{"compound": "calcium scandium niobium oxide Ca2ScNbO6", "space_group": "Fm-3m", "method": "DFT-PBEsol", "formation energy from the elements [eV per atom]": -3.10}
{"compound": "W3CrB4", "space_group": "Imm2", "method": "DFT-r2SCAN", "formation energy from the elements [eV per atom]": -0.36}
{"compound": "SbSe2", "space_group": "C2/m", "system": "+2% biaxial strain in the (001) plane", "method": "r2SCAN+D3(BJ)", "directionally averaged hole effective mass (harmonic mean) [m₀]": 0.226, "elastic strain energy [meV per atom]": 6.067, "average in-plane stress (σ_xx + σ_yy)/2 (tensile > 0) [GPa]": 1.757}
{"compound": "1T-TiS2", "method": "DFT (LDA)", "DOS within ~0.2 eV of E_F [states/eV per atom]": 0.183, "mean Fermi speed [10⁵ m/s]": 2.834}
{"compound": "15R-SiC", "system": "+1.6% uniaxial strain along [1-100]", "method": "GFN1-xTB (tight binding)", "directionally averaged hole effective mass (harmonic mean) [m₀]": 1.042, "elastic strain energy [meV per atom]": 3.128, "tension-positive uniaxial stress [GPa]": 5.540, "expt.": "unstrained SiC (α, hexagonal, P63mc): hole mass 1 m_e"}
{"compound": "AgZnSbO4", "space_group": "I-4", "method": "DFT-r2SCAN", "volume [Å3/atom]": 16.2}
{"compound": "4Hc-TaSe2", "space_group": "P63mc", "method": "rev-vdW-DF2", "length of lattice vector a [Å]": 3.449, "unit-cell parameter c [Å]": 25.56, "crystal density [g/cc]": 8.548, "mean NN distance [Å]": 2.606, "expt.": "a = 3.436, c = 25.532 Å (4Hc); TaSe2 (α): density 8.6 g/cm³"}
{"compound": "gold silver phosphide Au5AgP", "space_group": "P4/mmm", "method": "WC", "DOS within ~0.2 eV of E_F [states/eV per atom]": 0.325}
{"compound": "Co-Pt-Ni compound Co5Pt4Ni", "space_group": "P3m1", "method": "DFT-PBEsol", "remark": "doubtful", "formation energy from the elements [eV per atom]": 0.02}
{"compound": "CaNiPt3S5O3", "space_group": "Cm", "method": "DFT-r2SCAN", "remark": "not the ground state", "largest on-site spin moment [Bohr magnetons]": 1.452}
{"compound": "La-Ga compound LaGa2", "space_group": "P6/mmm", "system": "-1.2% biaxial strain in the (11-20) plane", "method": "DFT-PBEsol", "remark": "without LO-TO splitting", "highest phonon wavenumber at q = 0 (without LO–TO splitting) [cm⁻¹]": 255}
{"compound": "Pb4BeS4Te", "space_group": "I4/m", "method": "DFT-HSE06", "remark": "doubtful: it includes the strain energy of another functional's geometry", "formation energy from the elements [eV per atom]": -0.41}
{"compound": "potassium cadmium mercury arsenide KCd2Hg2As3", "space_group": "R-3m", "method": "DFT-r2SCAN", "volume [Å3/atom]": 27.0}
{"compound": "NiAuAg4", "space_group": "P4/mmm", "method": "DFT (LDA)", "remark": "doubtful: it includes the strain energy of another functional's geometry", "formation energy from the elements [eV per atom]": 0.42}
{"compound": "Sb4N6O", "space_group": "Pnnm", "method": "r2SCAN+D4", "electron effective mass m* [m₀]": 0.29}
{"compound": "SO2", "space_group": "Aea2", "system": "+2% uniaxial strain along [010]", "method": "GLLB-SC", "directionally averaged hole effective mass (harmonic mean) [m₀]": 2.548}
{"compound": "Ta4Si3P", "space_group": "R-3m", "method": "optPBE-vdW", "formation energy from the elements [eV per atom]": -0.12}
{"compound": "rubidium mercury tin sulfide Rb2Hg3Sn2S8", "space_group": "P-1", "method": "DFT-r2SCAN", "formation energy from the elements [eV per atom]": -0.66}
{"compound": "strontium zinc germanide SrZn4Ge3", "space_group": "P4/mmm", "method": "MS-PBEl", "formation energy from the elements [eV per atom]": -0.20}
{"compound": "Ga4PAsBiSb", "space_group": "Pm", "method": "PET-MAD-S 1.6+D3(BJ) (machine-learned potential)", "formation energy from the elements [eV per atom]": -0.22}
{"compound": "EuCuSH", "space_group": "P4/nmm", "method": "SevenNet-l3i5 (machine-learned potential)", "remark": "without LO-TO splitting", "highest phonon wavenumber at q = 0 (without LO–TO splitting) [cm⁻¹]": 957}
{"compound": "C5Cl3MnO5Sn", "space_group": "P21/c", "system": "-2% biaxial strain in the (001) plane", "method": "rVV10", "volume [Å3/atom]": 18.7, "expt.": "unstrained C5Cl3MnO5Sn (P21/c): volume 20.69 Å³/atom (diffraction)"}
{"compound": "Cu2GaMnSe4", "space_group": "Fmm2", "method": "DFT-r2SCAN", "net magnetization [μB/atom]": 0.50}
{"compound": "Ca-In compound CaIn2", "space_group": "P63/mmc", "system": "+3% biaxial strain in the (11-20) plane", "method": "DFT-r2SCAN", "perpendicular strain ε_⊥ along the (11-20) normal [%]": -1.639}
{"compound": "Mo7Co", "space_group": "R-3m", "method": "DFT-r2SCAN", "remark": "not the ground state", "bulk modulus B [GPa]": 255}
{"compound": "Sr2Si3O8", "space_group": "C2/m", "method": "DFT-HSE06", "formation energy from the elements [eV per atom]": -2.89}
{"compound": "In2Ga5N7", "space_group": "R3m", "method": "GFN1-xTB (tight binding)", "bulk modulus B [GPa]": 92}
{"compound": "Ba2TlNbO6", "space_group": "R-3", "system": "+1.6% uniaxial strain along [0001], other dimensions held", "method": "DFT-r2SCAN", "elastic strain energy [meV per atom]": 2.503, "tension-positive uniaxial stress [GPa]": 3.337}
{"compound": "In3Al3P2As4", "space_group": "P3m1", "method": "optB88-vdW", "volume [Å3/atom]": 25.3}
{"compound": "WSSe", "space_group": "Cm", "method": "rev-vdW-DF2", "calculated band gap [eV]": 0.95, "expt.": "WSSe (P3m1): optical gap 1.9 eV (film, 1 layer, 0 K, photoluminescence)"}
{"compound": "C6H8N2O2", "space_group": "P21/c", "system": "at 4.5 GPa", "method": "r2SCAN+D3(BJ)", "volume [Å3/atom]": 7.1, "expt.": "C6H8N2O2 (P21/c) at ambient pressure: volume 8.64 Å³/atom (173 K, diffraction)"}
{"compound": "scandium aluminum nitride Sc9Al3N2", "space_group": "P-3m1", "system": "-1.5% biaxial strain in the (0001) plane", "method": "DFT-PBEsol", "volume [Å3/atom]": 17.7}